compound & symmetry & method & volume [Å³ per atom] & lab value \\
\hline
Li$_3$N$_5$Zr$_3$ & R3m & r2SCAN & 11.4 & - \\
STaW$_4$ & P4/nmm & r2SCAN+rVV10 & 16.2 & - \\
Br$_6$Ca$_2$InK & Amm2 & r2SCAN+rVV10 & 31.5 & - \\
Sc4SnS3 & P-6m2 & PBE & 19.4 & - \\
CuKTe$_2$ & Cccm & r2SCAN & 29.3 & - \\
LiH5TeO6 & P1 & PBE & 9.5 & - \\
perovskite F$_3$KNi & Pm$\bar{3}$m & PBE0 & 13.1 & - \\
O$_6$PbRa$_2$W & C2/m & r2SCAN & 16.7 & - \\
AsKNi & P4/nmm & r2SCAN & 22.0 & - \\
cubic Br$_3$CsSn & - & r2SCAN & 39.6 & - \\
Pd$_2$Y$_3$ & R$\bar{3}$ & PBEsol & 23.6 & - \\
Ca$_2$In & Pnma & r2SCAN & 32.1 & volume 32.53 Å³/atom (diffraction) \\